Calculations on tetragonal ZnP₄ in No. 92 with MACE-MPA-0 (machine-learned potential) yield a volume of 18.3 Å³ per atom.
With PET-OMat-S (machine-learned potential), we obtain for ScZrCo2In in Cmmm a volume of 17.1 Å³ per atom.
Calculations on WMoS2Se2 in P3m1 (at 1.5 GPa) with GFN1-xTB (tight binding) yield a volume of 17.7 Å³ per atom.
With HSE06, we obtain for orthorhombic AlScN₂ in No. 33 (-0.75% equibiaxial strain in (100)) a computed smallest direct gap of 3.731 eV.
With GGA-PBEsol, we obtain for an isolated sheet of ScLiCl₄ an electron affinity of 4.82 eV.
Calculations on tetragonal Pd₂CaAs₂ in No. 139 (lattice fixed to that of BaPd₂As₂) with GGA-PBE yield a density of states within about 0.2 eV of the Fermi level of 0.445 states/eV per atom.
With r²SCAN, we obtain for kesterite-type SnZnCu₂Se₄ (remark: doubtful: the gap is so narrow that the bands may be crossed or inverted) a computed smallest direct gap of 0.062 eV. In the lab, it shows a band gap of 1.05 eV (single crystal, electrolyte electroreflectance).
With GGA-PBEsol, we obtain for cubic NiVSi in No. 216 a volume of 13.3 Å³ per atom.
Calculations on rhombohedral Al₄InN₅ in No. 160 (lattice fixed to that of InGa₄N₅) with GGA-PBE yield a computed band gap of 1.11 eV. Experimentally, Al0.8In0.2N (alloy, P63mc) has a band gap of 4.24 eV (film, along c, 300 K, spectroscopic ellipsometry).
With GGA-PBE, we obtain for HfNiSi in F-43m (remark: doubtful) an elastic constant C12 of 97.24 GPa.
With PW91, we obtain for cubic TiPbBa₂O₆ in No. 225 a mean electron mass of 0.35 electron masses.
Calculations on hexagonal MoZrHf₂N₄ in No. 187 (P6̄m2 site ordering, fraction of unlike pairs = 14%) with PET-OMAD-S (machine-learned potential) yield a transverse speed of sound in a polycrystal of 3.422 km/s and an elastic Debye temperature of 505.1 K.
Calculations on orthorhombic MnCd₃Te₄ in No. 25 ((001) plane strained biaxially by +4.5%, remaining dimensions unchanged) with B3LYP yield a net moment of 0.00 μB per atom.
With PET-OMat-S (machine-learned potential), we obtain for cubic ReTe₂ in No. 205 a volume of 23.5 Å³ per atom.
Calculations on trigonal TiZrHfN₃ in No. 156 (under uniaxial strain of +1% in the [0001] direction, other dimensions fixed) with GGA-PBE yield a mean distance to the nearest neighbour of 2.219 Å, a shortest distance from N to its first shell of neighbours of 2.168 Å and a longest distance from N to its first shell of neighbours of 2.318 Å.
With PET-OMat-S (machine-learned potential), we obtain for tetragonal RuNb in No. 123 a lowest optical phonon at the zone centre (negative if imaginary) of 142.2 cm⁻¹.